Computed values

formula	space group	system	functional	remark	top zone-centre optical mode [cm^-1]	expt.
Hf2ZrPb3	Cmmm	-	PET-OMat-S (machine-learned potential)	without LO-TO splitting	184	-
LiNi2Au9	P-3m1	-	HSE06 hybrid DFT	without LO-TO splitting	298	-
Ni3AgAu2In6	R-3	+4.5% biaxial strain in the (0001) plane	DFT (PBEsol)	without LO-TO splitting	250	-
ordered Cs1.5Rb0.5Te	P-4m2	-0.75% biaxial strain in the (001) plane	HSE06 hybrid DFT	without LO-TO splitting	78	-
B2 CoFe	Pm-3m	+1.2% biaxial strain in the (110) plane	DFT (PBEsol)	without LO-TO splitting	254	-
ordered Mg0.5Cd0.5S0.5Se0.5	P4/mmm	-	r2SCAN meta-GGA	without LO-TO splitting	232	-
ScAgMo2O8	I-4m2	at 7.5 GPa	DFT (PBEsol)	without LO-TO splitting	967	-
NaAgCdPbO4	I-4	-	SevenNet-l3i5 (machine-learned potential)	without LO-TO splitting	490	-
HfTaSi	Fmmm	-	DFT (PBEsol)	without LO-TO splitting	399	-
AgCuBr6	P312	-	DFT (PBEsol)	without LO-TO splitting	179	-
SiC	P3m1	-3% uniaxial strain along [11-20]	r2SCAN meta-GGA	without LO-TO splitting	958	unstrained SiC (3-layer polytype, F-43m): highest zone-centre phonon = 795 cm⁻¹ (Raman)
ordered IrPTe0.75S0.25	R3	+1.5% biaxial strain in the (0001) plane	HSE06 hybrid DFT	without LO-TO splitting	407	-
YRu2SiP	I4mm	on the lattice of YFe2SiP	r2SCAN meta-GGA	without LO-TO splitting	503	-
NaCuHgSnS4	I-4	-	r2SCAN meta-GGA	without LO-TO splitting	336	-
YSF	P63mc	-	r2SCAN meta-GGA	without LO-TO splitting	337	-
CuGaW2O6	R3	-	r2SCAN meta-GGA	without LO-TO splitting	670	-
Zr4Ta4ZnAu3	I4mm	-	MACE-MPA-0 (machine-learned potential)	without LO-TO splitting	183	-
MgO2	Pa-3	-4.5% biaxial strain in the (001) plane	GAM	without LO-TO splitting	892	-
ordered Cs0.5Rb1.5Se	P-4m2	on the lattice of CsRb3S2	WC	without LO-TO splitting	125	-
CuAl2-type Ta2Ni	-	-	DFT (PBEsol)	without LO-TO splitting	343	-
Hg2GePbBi4	I-4	-	r2SCAN meta-GGA	without LO-TO splitting	174	-
Sr2PdPt	R3m	on the lattice of Sr2PdCu	DFT (PBEsol)	without LO-TO splitting	229	-
Rb3AgI2	Immm	-	DFT-LDA	without LO-TO splitting	94	-
NaCa2PO	P4/mmm	-	PET-OMAD-S+D3(BJ) (machine-learned potential)	without LO-TO splitting	528	-